Calculated properties

When the magnesium molybdenum phosphide Mg₃MoP₄ in Pmn2₁ is calculated with GGA-PBEsol, the lowest zone-centre optic mode frequency (negative when imaginary) is 45.06 cm⁻¹. When Zr4ZnGa in I422 is calculated with r²SCAN, the phonon resistivity ρph perpendicular to c at T = 300 K is 96.39 μΩ·cm, the phonon contribution to the c-axis resistivity at 300 K is 29.79 μΩ·cm, the electron-phonon interaction constant lambda is 0.401 and the electron MFP at 300 K is 3.576 nm. When BiP₃O₄F₄ in P1 is calculated with r2SCAN+D4, the volume per atom is 15.4 Å3/atom. When the hafnium zirconium oxide HfZr₃O in Pm3̄m is calculated with SCAN, the D(E) averaged from about 0.2 eV below to about 0.2 eV above EF is 0.710 states/eV per atom. We ran r²SCAN on α-AgGaO2 in R-3m (-3% uniaxial strain along [0001]) and found that its strain averaged over the two transverse directions is 0.786 %. When ordered Zn₀.₅Hg₀.₅Te in P3m1 ((112̄0)-plane biaxial strain: +3%) is calculated with GGA-PBEsol (remark: without LO-TO splitting), the highest-frequency Γ mode without LO–TO splitting is 169 cm⁻¹. When MgTlO₆I in P312 is calculated with GGA-PBEsol, the volume per atom is 12.2 Å3/atom. When RbB₃S₅ in P1 is calculated with GGA-PBEsol, the compression modulus is 22 GPa. In the lab, Sc2O3 (Ia-3) shows a volume of 11.80 Å³/atom (diffraction). When Gd2S3-type Sc2O3 in Pnma is calculated with r2SCAN+D3(BJ)-ATM, the volume per atom is 10.2 Å3/atom. We ran r²SCAN on Ga₄Al₂As₅Sb in P3m1 and found that its directionally averaged hole effective mass (harmonic mean) is 0.234 m_0. When Ta₄Mo intermetallic in P1̄ is calculated with r²SCAN, the D(E) averaged from about 0.4 eV below to about 0.4 eV above EF is 0.948 states/eV per atom. When Cd₃HgS₂Se₂ in R3m ((101̄0)-plane biaxial strain: +2%) is calculated with HSE, the volume per atom is 27.8 Å3/atom. In the lab, CS2 (Cmce) shows a highest zone-centre phonon of 1530 cm⁻¹ (ATR infrared). When CS₂ (carbon disulfide) in Pa3̄ is calculated with r2SCAN+D3(BJ) (remark: without LO-TO splitting), the highest-frequency Γ mode without LO–TO splitting is 1563 cm⁻¹. We ran MACE-MPA-0 (machine-learned potential) on ordered Sn₀.₃₇₅Si₀.₆₂₅ in R3m (at a pressure of 4 GPa) and found that its lowest zone-centre optic mode frequency (negative when imaginary) is 47.24 cm⁻¹. We ran r²SCAN on Ti4C2SbAs in P-6m2 and found that its mass density is 6.079 g/cm3, its ⟨dNN⟩ is 2.310 Å, its unit cell dimension a is 3.222 Å, its unit-cell parameter c is 12.53 Å and its ⟨dNN⟩ (Ti site, 3-fold coordination) is 2.168 Å. When BaZrS3 in Cmmm is calculated with GGA-PBEsol (remark: without LO-TO splitting), the highest-frequency Γ mode without LO–TO splitting is 386 cm⁻¹. When Li2PbGeS4 in I-42m is calculated with PET-OMat-S (machine-learned potential), the formation enthalpy is -0.83 eV atom⁻¹. We ran WC on Cd₂Zn₂S₃Se in Pm and found that its directionally averaged hole effective mass (harmonic mean) is 0.313 m_0. We ran GGA-PBEsol on CaZn2GaSi in I-4m2 and found that its intrinsic resistivity at 300 K is 14.3 μΩ·cm. We ran GGA-PBEsol on Sn3Pb2SeTe4 in C2/m and found that its Debye characteristic temperature from elastic data is 208.5 K. When Ge₃Si₂C₃ in Fmm2 is calculated with DFT-LDA, the lowest zone-centre optic mode frequency (negative when imaginary) is 175.4 cm⁻¹. We ran PET-OMat-S+D3(BJ) (machine-learned potential) on the cadmium indium aluminum sulfide Cd₃InAlS₆ in R3m (remark: without LO-TO splitting) and found that its highest-frequency Γ mode without LO–TO splitting is 381 cm⁻¹. We ran GGA-PBEsol on Cu2ZnGeTe3S in Cm and found that its volume per atom is 24.2 Å3/atom. We ran GGA-PBEsol on BaLaAu2Sn2 in P-3m1 (+0.5% uniaxial strain along [0001]) and found that its D(E) averaged from about 0.2 eV below to about 0.2 eV above EF is 0.449 states/eV per atom, its E(ε) − E(0) is 0.031 meV/atom and its applied uniaxial stress (σ > 0 for tension) is 0.186 GPa.